DFT results

r²SCAN gives an As-for-N substitution in chalcopyrite zinc tin nitride (I-42d) (1 in every 16 substituted) a length of lattice vector a of 4.822 Å, a c of 9.662 Å, an average bond length at the dopant site (4 nearest neighbors) of 2.388 Å and a relative variation of the volume per atom of 4.196 %.

r²SCAN predicts that a Cd-for-Ag substitution (13-fold site) in Ag₂Sn (P-62m) (1 in every 18 substituted) has a length of lattice vector a of 8.154 Å, a c of 3.162 Å, an average bond length at the dopant site (13 nearest neighbors) of 3.150 Å and a relative variation of the volume per atom of 1.226 %.

r²SCAN predicts that Zn3Ta2O8 (C2/c) has a length of lattice vector a of 8.882 Å, a unit cell dimension b of 8.432 Å, a c of 9.523 Å and a lattice angle β of the conventional cell of 116.2 degrees. In the lab, it shows a = 9.499, b = 8.411, c = 8.881 Å (single crystal, single-crystal X-ray diffraction, on the paper's own axes).

r²SCAN predicts that an Ir-for-Cu substitution in theta-Al₂Cu (dopant: Ir, 6.25%) has a length of lattice vector a of 6.022 Å, a c of 4.794 Å, an average bond length at the dopant site (10 nearest neighbors) of 2.546 Å and a relative variation of the volume per atom of 0.616 %.